Simulation summary

Crystal	Symmetry	Functional	Average volume per atom [A^3/atom]	lab value
GaAsSe	Pnma	rev-vdW-DF2	25	-
anti-La2O3-type Mg$_3$Sb$_2$	-	r2SCAN+rVV10	26	volume 26.18 Å³/atom (diffraction)